DFT results

Ir1 Li1 Te2 in #194
functional: MACE-MPA-0+D3(BJ) (machine-learned potential)
ΔH_f: -0.38 eV per atom

In1 Te1 in #164
functional: LDA
atomic volume: 33.0 Å^3/atom
experiment: In1 Te1 (Fm-3m): volume = 29.22 Å³/atom (diffraction)

CsCl-type RhIn, under biaxial strain of -0.8% in the (110) plane
functional: SCAN
theoretical energy band gap: 0.00 eV

Al2 Ga1 P3 in #119, under biaxial strain of -2% in the (001) plane
functional: GGA-PBEsol
ΔE vs. the undeformed cell: 7.058 meV atom⁻¹
mean in-plane normal stress in the tension-positive convention: -2.791 GPa

Na2CdSTe in P3m1
functional: SOGGA
bulk modulus B: 29 GPa

Cu2TlAlTe4 in I-42m
functional: PET-OMAD-S+D3(BJ) (machine-learned potential)
atomic volume: 27.8 Å^3/atom

spinel Mg2GeO4, (001)-plane biaxial strain: +2%, cell clamped out of plane
functional: LDA
theoretical lowest direct band-gap energy E_dir: 3.163 eV
experiment: Mg2GeO4 (spinel, Fd-3m): optical gap = 5.1 eV (film, spectroscopic ellipsometry)

Ag2 Mg1 O4 Si1 in #12
functional: PBEsol+D3(BJ)
m_e*: 0.40 m₀

Ca2 La1 Nb1 O6 in #146, under biaxial strain of -1% in the (0001) plane
functional: HSE
theoretical energy band gap: 5.32 eV

BaAl2ZrO6 in P-3m1
functional: r2SCAN+rVV10
atomic volume: 12.7 Å^3/atom

Ba2SrZrAl2O9 in P-3m1
functional: GGA-PBEsol
atomic volume: 12.4 Å^3/atom

D022 TaNi3
functional: PBEsol+SOC
theoretical energy band gap: 0.00 eV

Cd1 Se4 Te1 Zn4 in #160, under biaxial strain of -1.6% in the (11-20) plane
functional: SevenNet-l3i5 (machine-learned potential)
lowest zone-centre optic mode frequency (negative when imaginary): 21.95 1/cm

Hf4 O2 S1 Zn1 in #187
functional: MACE-MPA-0 (machine-learned potential)
atomic volume: 15.1 Å^3/atom

Nb5Fe in P4/mmm
functional: HSE
atomic volume: 17.1 Å^3/atom

Ba2 Br2 Mg1 S2 in #139
functional: GGA-PBEsol
ΔH_f: -2.06 eV per atom

CsLiTe in P4/nmm
functional: LC-ωPBE
theoretical lowest direct band-gap energy E_dir: 7.632 eV

Ti4PtPd in P4/mmm
functional: PET-OMat-S (machine-learned potential)
bulk modulus B: 141 GPa

Cu4 In2 Sc1 Ti1 in #123
functional: PET-OMat-S (machine-learned potential)
lowest zone-centre optic mode frequency (negative when imaginary): 44.34 1/cm

As1 P1 Rh3 in #24
functional: GGA-PBEsol
ΔH_f: -0.59 eV per atom

K1 Li1 O1 in #216
functional: LDA
atomic volume: 15.1 Å^3/atom

anatase TiO2 in I41/amd, -0.8% biaxial strain in the (001) plane
functional: GGA-PBEsol
a-axis lattice constant: 3.743 Å
lattice constant c: 9.686 Å
D_calc: 3.909 g/cm³
average nearest-neighbor distance: 1.920 Å
shortest O nearest-neighbour distance: 1.920 Å
maximum distance from O to its first-shell neighbors: 1.994 Å
experiment: unstrained TiO2 (anatase, I41/amd): a = 3.784, c = 9.515 Å, density = 3.9 g/cm³

Y2ZnIn in Amm2
functional: r2SCAN-L
electronic density of states near the Fermi level (within about 0.2 eV): 0.962 states/eV per atom
mean carrier speed at the Fermi energy: 2.909 10⁵ m/s

Al1 B2 In1 P4 in #6
functional: GGA-PBEsol
atomic volume: 16.8 Å^3/atom